Simulation summary

crystal & symmetry & system & method & remark & result & measured \\
\hline
GeSn & P6$_3$mc & at 6 GPa & PW91 & doubtful: it includes the strain energy of another functional's geometry & ΔH relative to Pmma -18.33 meV per atom & - \\
InScZnO4 & R3m & at 8 GPa & MACE-MPA-0 (machine-learned potential) & - & V/N 12.4 Å³/atom & - \\
Ge$_4$SSe$_2$Te & Pm & +1% biaxial strain in the (001) plane & HSE06@PBE & - & calculated band gap E$_g$ 1.23 eV & - \\
Al$_2$BFe$_3$ & P4$_3$32 & - & PBE & - & V/N 11.1 Å³/atom & - \\
rock-salt TiC & Fm-3m & - & PBEsol & - & E$_{form}$ -0.93 eV per atom & formation enthalpy = -184.6 kJ/mol \\
O$_8$Si$_3$Sn & Immm & -1% biaxial strain in the (001) plane & PBEsol & - & harmonic average of the effective mass of holes over crystal directions 1.377 m_0 & - \\
SiW & Cmmm & - & r2SCAN & - & E$_{form}$ 0.26 eV per atom & - \\
HfTiO4 & I-4m2 & +2.25% shear strain between [110] and [001] & HSEsol & doubtful: the cells may differ in a second way, such as a distortion that only some of them made, so their differences needn't come from the stated change & calculated band gap E$_g$ 3.99 eV & HfTiO4 (orthorhombic, Pbcn): optical gap = 3.42 eV (film, as deposited, indirect allowed transition, XPS Hf:Ti 0.48:0.52, optical absorption) \\
Cd$_2$PtZn & P4/mmm & -2% uniaxial strain along [001] & LDA & - & electronic DOS in a window of about ±0.2 eV centered on the Fermi energy 0.334 states/eV per atom; avg. Fermi velocity v$_F$ 9.728 10⁵ m/s; uniaxial stress (tension positive) -2.150 GPa & - \\
K2TlScBr6 & Fm-3m & at 8 GPa & HSE06 & - & calculated band gap E$_g$ 2.63 eV & - \\
Ge3Si3N8 & Pm & - & PBE & - & shortest N–neighbor distance in the first coordination shell 1.743 angstrom; longest N–neighbour distance in the first coordination sphere 1.867 angstrom & - \\
HgNiO$_2$ & R$\bar{3}$m & - & LDA & - & V/N 11.7 Å³/atom & - \\
GaInO$_6$Sc$_2$ & P$\bar{3}$m1 & - & PBE & - & harmonic average of the effective mass of holes over crystal directions 0.671 m_0; modulus of rigidity (Hill average) 40.99 GPa; modulus of elasticity (Hill average) 112.9 GPa; C11 230.4 GPa; C12 194.1 GPa & - \\
NbSi3C2Ge2 & P3m1 & - & MACE-MPA-0 (machine-learned potential) & - & modulus of rigidity (Hill average) 39.96 GPa; modulus of elasticity (Hill average) 108.8 GPa; C11 205.1 GPa; C12 101.2 GPa; C13 83.13 GPa; C33 225.1 GPa & - \\
beta-gallium selenide & P6$_3$/mmc & - & r2SCAN+D3(BJ) & - & V/N 24.5 Å³/atom & volume = 24.24 Å³/atom (diffraction) \\
GeS$_6$SiSn & Cc & -3% biaxial strain in the (001) plane, other dimensions held & HSE06@PBE & - & calculated E$_g$ (direct) 2.891 eV & - \\
AlO$_6$Sn$_2$Ta & P4/mmm & - & rSCAN & doubtful & CBM effective mass 0.43 m_0 & - \\
SrBiFeMnO6 & R3 & - & PBE & - & largest local magnetic moment (spin contribution) 3.807 μ_B & - \\
Si$_4$TaTi$_3$ & Pm & - & PET-MAD-S 1.6 (machine-learned potential) & - & bulk modulus K 150 GPa & - \\
BN$_2$Sc & P3m1 & at 5 GPa & revPBE & doubtful & CBM effective mass 0.82 m_0 & - \\
CaMg2PBi & P3m1 & +3.6% biaxial strain in the (11-20) plane & WC & - & elastic strain energy 16.59 meV per atom; ⟨σ$_∥$⟩ (tension positive) 2.727 GPa & - \\
beta-Si3N4 & P63/m & +0.75% biaxial strain in the (0001) plane & PBE & without LO-TO splitting & highest phonon wavenumber at q = 0 (without LO–TO splitting) 1014 1/cm & unstrained Si3N4 (beta, P63/m): highest zone-centre phonon = 1045 cm⁻¹ (ceramic, 300 K, micro-Raman) \\
Ag$_3$BrI$_2$ & P$\bar{3}$m1 & - & PBE & - & C33 46.77 GPa; C44 9.88 GPa; ν$_{VRH}$ 0.378; longitudinal sound velocity v$_l$ (polycrystalline) 2.729 km/s; transverse elastic wave velocity in the polycrystal 1.209 km/s; elastic Debye temperature θ$_D$ 134.0 K & - \\
CsCuO & I4/mmm & - & mBJ & - & CBM effective mass 0.43 m_0 & - \\